Calculated properties

Crystal, Symmetry, System, Method, Remark, ΔEf [eV atom⁻¹], measured
InBSb₂, P3m1, -, DFT-PBEsol, -, 0.4, -
GdTiFe11, Imm2, -, PBE+U, -, -0.1, -
Zn₃MgO₄, Cm, -, DFT (LDA), doubtful: it includes the strain energy of another functional's geometry, -1.7, -
L12 PdCu₃, Pm-3m, "initial space group P4/mmm, form 2", PET-MAD-S 1.6 (machine-learned potential), -, -0.1, -
Pt2S2SeTe, C2/m, -, r²SCAN+D3(BJ), -, -0.4, -
CuInClBr, Amm2, -, optB88-vdW, -, -0.7, -
alpha-TiO, C2/m, -, MACE-MPA-0 (machine-learned potential), -, -2.6, "formation enthalpy = -542.6 kJ/mol (298 K, Kubaschewski thermochemical tables)"
GaAl₃O₆, Cm, -, DFT-PBEsol, -, -2.7, -
RbCuSe, F-43m, -, DFT-PBE, -, -0.1, -
Zr₂NTe, Pmm2, -, SevenNet-l3i5 (machine-learned potential), -, -0.9, -
HfTiGe2, Pmmn, -, DFT-PBE, -, -0.5, -
PbVCSn, Pmm2, -, DFT-PBE, -, 0.6, -
FeB-type lanthanum monosilicide, Pnma, -, DFT-PBE, doubtful: it includes the strain energy of another functional's geometry, -0.7, "formation enthalpy = -130 kJ/mol, or -0.65 eV/atom (298 K)"
CdSiN2, P-6m2, -, PBEsol+D3(BJ), -, 0.9, -
manganese metavanadate, C2/c, -, PBE+U, -, -2.3, "MnV2O6 (C2/m): formation enthalpy = -477.9 kcal/mol (powder, 298.15 K, from the elements, solution calorimetry)"
SrMnB₃O₇, Cmme, -, PBE+U, -, -2.9, -